With HSE06, we obtain for Sc4AuCuAgCd [R3m] (1 + 1 superlattice) a near-Fermi-level density of states (DOS, window half-width ≈ 0.4 eV) of 0.548 states/eV per atom.

With PET-OMat-S (machine-learned potential), we obtain for USi₂ [I4₁/amd] an average volume per atom of 17.9 A^3/atom. In experiments on it, the volume is 18.14 Å³/atom (diffraction).

Calculations on Ca₂PN₃ [Cmc2₁] with r2SCAN+rVV10 yield a strong-absorption edge at α = 10 × 10⁴ cm⁻¹ of 3.744 eV, a reflectance at 589 nm of 14.20 %, an index of refraction n for 589 nm light of 2.209, an optical extinction coefficient at a wavelength of 589 nm of 0.000, an index of refraction n for 193 nm light of 2.401 and an optical extinction coefficient at a wavelength of 193 nm of 1.035.

With r2SCAN+rVV10, we obtain for a 2D sheet of SnZnS₂ (remark: doubtful) an IP of 4.27 eV.

With HSE06, we obtain for Mg₂Cd₂Hg₂S₄TeSe [Cm] (superlattice, 2/2 stacking) a calculated energy band gap of 1.64 eV.

With PBEsol, we obtain for BeMgCdSSe₂ [Pmm2] (superlattice, 1/1 stacking) a formation energy of -0.84 eV per atom.

Calculations on TaVIr₂ [P4/mmm] (superlattice, 1/1 stacking) with HSE06 yield a near-Fermi-level density of states (DOS, window half-width ≈ 0.4 eV) of 0.595 states/eV per atom.

Calculations on Y3ZnN [Pm-3m] with HSE06 yield a calculated energy band gap of 0.00 eV.

Calculations on TaCoMo [Imma] (1 + 1 superlattice) with PBEsol yield a formation energy of -0.07 eV per atom.

Calculations on MgZnPb₂Bi₄ [P4/mmm] (superlattice, 2/2 stacking) with HSE06 (remark: doubtful: it includes the strain energy of another functional's geometry) yield a formation energy of 0.07 eV per atom.

Calculations on La2AuZnSiGe [P-6m2] (1 + 1 superlattice) with PET-MAD-S 1.6 (machine-learned potential) yield a G_Hill of 40.13 GPa, a Young's modulus E in the Hill approximation of 101.3 GPa, a C11 of 137.3 GPa, a C12 of 50.35 GPa, a C13 of 43.87 GPa and a C33 of 99.05 GPa.

Calculations on Sc3Ru2Fe [P4/mmm] with HSE06 yield a near-Fermi-level density of states (DOS, window half-width ≈ 0.4 eV) of 0.352 states/eV per atom, a spin polarization near the Fermi level of -6.19 % and a largest local magnetic moment (spin contribution) of 2.946 μ_B.

With PBEsol+SOC, we obtain for CeAuGe [P6₃mc] a net magnetization of 0.32 μ_B/atom.

With r²SCAN, we obtain for Nb3Sb [Pm-3n] a near-Fermi-level density of states (DOS, window half-width ≈ 0.4 eV) of 0.673 states/eV per atom.

With r²SCAN, we obtain for YNi₂Si₂ [P4/nmm] an average volume per atom of 14.7 A^3/atom. As measured, YNi2Si2 (I4/mmm) has a volume of 14.97 Å³/atom (diffraction).

With SevenNet-0 (machine-learned potential), we obtain for CdZn₂BiSb [P3m1] (superlattice, 1/1 stacking) an ω_max(Γ) of the simulation cell of 144.9 cm⁻¹.

Calculations on K₂AlRhSeS₃ [Cm] (superlattice, 2/2 stacking) with PBEsol+DMFT yield a calculated energy band gap of 1.76 eV.

With PET-OMat-S (machine-learned potential), we obtain for V2Cu2AlIn [P4/nmm] (2 + 2 superlattice) a G_Hill of 59.77 GPa, a Young's modulus E in the Hill approximation of 154.8 GPa, a C11 of 178.5 GPa, a C12 of 120.3 GPa, a C13 of 87.42 GPa and a C33 of 186.7 GPa.

With r²SCAN, we obtain for CaCoAuGe₂ [I4̄m2] a net magnetization of 0.33 μ_B/atom.

With HSE06, we obtain for Al₄Se₃STe₂ [Cm] a formation energy of -0.91 eV per atom.

With PBEsol, we obtain for YScN2 [P4/mmm] (1 + 1 superlattice) an average volume per atom of 12.8 A^3/atom.

With PBEsol, we obtain for Mo₄C₃ [R3̄m] a formation energy of -0.03 eV per atom.

Calculations on Co₂GaGe [Fm3̄m] with HSE06 yield a calculated energy band gap of 0.00 eV.

Calculations on LaRhPdBiAs [P4/nmm] with MACE-MPA-0 (machine-learned potential) yield a formation energy of -0.82 eV per atom.

Calculations on Mo₃WS₄Se₄ [Pm] with HSE06+D3 yield a calculated energy band gap of 1.50 eV.

With HSE06+D3(BJ), we obtain for a 2D sheet of HfBiTe (bilayer, 180° twist, Te on top of Hf) a calculated energy band gap of 0.00 eV.

Calculations on TaMn₂B [Cmcm] with HISS yield a calculated energy band gap of 0.00 eV.

With WC, we obtain for BaLiAgGa [P2/m] (superlattice, 1/1 stacking) a near-Fermi-level density of states (DOS, window half-width ≈ 0.4 eV) of 0.599 states/eV per atom.

Calculations on Ge₂HfZrO₆ [Pm] (superlattice, 1/1 stacking) with PBEsol (remark: doubtful) yield a reciprocal of the direction-averaged inverse hole effective mass of 1.956 m_0.

Calculations on WIr₂Ga [P4/mmm] with HSE06 yield a calculated energy band gap of 0.00 eV.

With HSE06, we obtain for LiYbAg₂Sb₂ [P3̄m1] a near-Fermi-level density of states (DOS, window half-width ≈ 0.4 eV) of 0.350 states/eV per atom.

With PBEsol, we obtain for TiCo₂Al₂ [R3m] a near-Fermi-level density of states (DOS, window half-width ≈ 0.4 eV) of 0.996 states/eV per atom, a spin polarization near the Fermi level of -15.39 % and a largest local magnetic moment (spin contribution) of 0.690 μ_B.